First-principles data

Compound	Space group	System	observed	Theory	Remark	Result
Nb5RuSiGe	P-4m2	2 + 2 superlattice	-	MACE-MPA-0 (machine-learned potential)	-	shear modulus (Hill average) 78.96 GPa; Young's modulus (Hill average) 209.8 GPa; elastic constant C11 343.2 GPa; elastic constant C12 123.8 GPa; elastic constant C13 130.7 GPa; elastic constant C33 381.7 GPa
orthorhombic TaMoRhCu5	Amm2	1 + 1 superlattice	-	DFT-PBEsol	-	calculated band gap 0.00 eV
tetragonal CaYSeS	P4/mmm	1 + 1 superlattice	-	optB88-vdW	-	density of states within about 0.4 eV of the Fermi level 0.301 states/eV per atom
BSe	-	nanosheet, two layers, parallel, Se over B	-	rVV10	-	electron affinity 3.28 eV
orthorhombic YZn2AlGa	Pma2	2 + 2 superlattice	-	PET-MAD-S 1.6 (machine-learned potential)	-	formation energy -0.47 eV per atom
hexagonal TiS2	P63/mmc	-	TiS2 (C2/m): volume 39.12 Å³/atom (diffraction)	r2SCAN+D3(BJ)	-	volume 19.2 Å³ per atom
monoclinic ordered HfSi0.5Ge0.5O4	P2/c	2 + 2 superlattice	-	DFT-HSE06	-	mean electron effective mass 0.60 electron masses
monoclinic Mg2YLuAu4Zn4	P2/m	1 + 1 superlattice	-	SevenNet-l3i5 (machine-learned potential)	-	volume 19.4 Å³ per atom
ZrPd2Ga	P63/mmc	-	-	DFT (LDA)	doubtful: it includes the strain energy of another functional's geometry	formation energy -0.79 eV per atom
tetragonal CoCuAuNi2	P4mm	1 + 1 superlattice	-	MACE-MPA-0 (machine-learned potential)	-	volume 12.7 Å³ per atom
monoclinic MgZn3Hg2TeSSe4	Cm	1 + 1 superlattice	-	DFT-r2SCAN	-	hole mass (harmonic mean over directions) 0.298 m_e
orthorhombic Nb2AgRuIr2Cu2	Pmmm	2 + 2 superlattice	-	mBEEF	-	density of states within about 0.4 eV of the Fermi level 0.646 states/eV per atom
Ta2Zn3Pt3	Pmm2	1 + 1 superlattice	-	DFT-HSE06	-	formation energy -0.44 eV per atom
TlKS	Pnma	-	-	DFT-PBEsol	-	volume 29.0 Å³ per atom
1T-TaSe2	P-3m1	-	TaSe2 (P63/mmc): band gap 0 eV (a metal, no gap)	HSE06+D3(BJ)	-	calculated band gap 0.00 eV
orthorhombic Ba2Mg4CoPt	Amm2	1 + 1 superlattice	-	MACE-MPA-0 (machine-learned potential)	-	formation energy -0.23 eV per atom
trigonal ordered Cr3Sn0.5Ge0.5	P-3m1	2 + 2 superlattice	-	DFT-PBEsol	-	formation energy 0.17 eV per atom
ZrNi2SiGe	I4mm	1 + 1 superlattice	-	revTPSS	-	density of states within about 0.4 eV of the Fermi level 0.620 states/eV per atom
orthorhombic LiBaCaCuO4	Pmmm	1 + 1 superlattice	-	SevenNet-l3i5 (machine-learned potential)	-	volume 13.8 Å³ per atom
monoclinic ordered Zr0.5Ti0.5Te2	P2/m	-	-	HSE06+D3(BJ)	-	density of states within about 0.4 eV of the Fermi level 0.251 states/eV per atom
tetragonal ordered SrSi0.5Ge0.5O3	P4/mmm	1 + 1 superlattice	-	LC-ωPBE	-	onset of strong absorption (10 per μm) 9.699 eV; reflectance at 589 nm 6.379 %; refractive index at 589 nm 1.676; extinction coefficient at 589 nm 0.000; refractive index at 193 nm 1.746; extinction coefficient at 193 nm 0.000
tetragonal PdPtSi	P4/mmm	2 + 2 superlattice	-	PBEsol+DMFT	-	largest lasting moment of a d shell in the paramagnet 0.011 μB; largest instantaneous moment of a d shell 0.740 μB; mass enhancement of the quasiparticles 1.012
CoPdMnNi	R3m	1 + 1 superlattice	-	SevenNet-l3i5 (machine-learned potential)	-	bulk modulus 154 GPa
HgAsP	Pmma	1 + 1 superlattice	-	mBEEF	doubtful: it includes the strain energy of another functional's geometry	formation energy 0.11 eV per atom